Calculated properties

HSE06 gives Ti$_5$V$_3$Al$_2$N$_6$ (P3m1) a density of states within about 0.4 eV of the Fermi energy of 0.337 states/eV per atom.
r2SCAN predicts that Co2FeSi (Fm-3m) has a density of states within about 0.4 eV of the Fermi energy of 0.311 states/eV per atom, a spin polarisation near the Fermi level of -11.09 % and a highest spin moment of any atom of 3.124 μB. Experiment gives it an ordered moment of 2.6 μB (L2_1 full Heusler, for Fe, 300 K, XMCD at L2).
SCAN+rVV10 predicts that a neutral Pt-on-Cu antisite in Pt3Cu2 (R-3m) (35-atom cell) has a density of states within about 0.4 eV of the Fermi energy of 0.788 states/eV per atom.
HSEsol predicts that a neutral vacancy on the Ba sublattice (site 1 of 2) in Ba$_3$YSb$_2$O$_9$ (P-3m1) (30 atoms per supercell) has a density of states within about 0.4 eV of the Fermi energy of 0.000 states/eV per atom.